| Crystal | Space group | Case | Theory | Remark | Result | experimental value |
|---|---|---|---|---|---|---|
| ordered In0.5Al0.5N | P3m1, #156 | -1.2% isotropic strain within the (10-10) plane | HSE06@PBE | - | calculated minimum direct band gap 2.099 eV | In0.5Al0.5N (alloy, wurtzite, P63mc): optical gap = 2.56 eV (film, sputtered on sapphire, degenerate n-type 10^20-10^21 cm-3, Burstein-Moss shifted) |
| rocksalt NbC | Fm-3m, #225 | +0.8% isotropic strain within the (001) plane | DFT (PBEsol) | - | volume 11 A^3/atom | unstrained NbC (Fm-3m): volume = 11.16 Å³/atom (diffraction) |
| hafnium germanide Hf2Ge | I4/mcm, #140 | - | DFT (PBEsol) | - | heat of formation -0.7 eV per atom | - |
| GeSi3 | P-4m2 | - | DFT (PBEsol) | - | calculated band gap 0.3 eV | - |
| cubic SrF2 | Fm-3m | +0.75% biaxial strain in the (110) plane | DFT (r2SCAN) | - | CBM effective mass 0.52 m_0 | - |
| D022 Al3Ta | I4/mmm, #139 | - | TPSS | doubtful: it includes the strain energy of another functional's geometry | heat of formation -0.3 eV per atom | formation enthalpy = -26.1 kcal/mol (298 K) |
| calcium tin antimonide CaSn2Sb2 | P-3m1, #164 | with the lattice vectors of CaZn2Sb2 | HSEsol | - | calculated band gap 0.0 eV | - |
| 2H-SnS2 | - | (0001) biaxial strain, ε∥ = +1%, ε⊥ = 0 | PBE+D3(BJ) | - | average nearest-neighbor distance 2.593 Å; shortest S nearest-neighbour distance 2.593 Å; longest S–neighbour distance in the first coordination sphere 2.593 Å | - |
| Ga2AlP2As | I-4m2 | - | WC | doubtful | CBM effective mass 0.13 m_0 | - |
| fcc Al | - | (110) biaxial strain, ε∥ = +1%, ε⊥ = 0 | DFT (r2SCAN) | - | density of electronic states g(E) within roughly 0.2 eV on either side of the Fermi level 0.373 states/eV per atom; mean carrier speed at the Fermi energy 14.94 10⁵ m/s; isotropically averaged Drude plasma energy 12.38 eV; direction-averaged resistivity scaling figure of merit (ρ0λ) 5.302 10⁻¹⁶ Ω m²; E(ε) − E(0) 2.076 meV/atom; average in-plane stress (tensile positive) 2.111 GPa | unstrained Al (Fm-3m): plasma energy = 14.9 eV, product of resistivity and mean free path = 7.6 10⁻¹⁶ Ω m² (single crystal, by Fuchs' model, residual resistivity against thickness) |
| B2 CdCa | Pm-3m, #221 | - | DFT (PBEsol) | - | ΘD (elastic) 231.4 K | - |
| BV2 | P-3m1, #164 | - | DFT (r2SCAN) | - | heat of formation -0.2 eV per atom | - |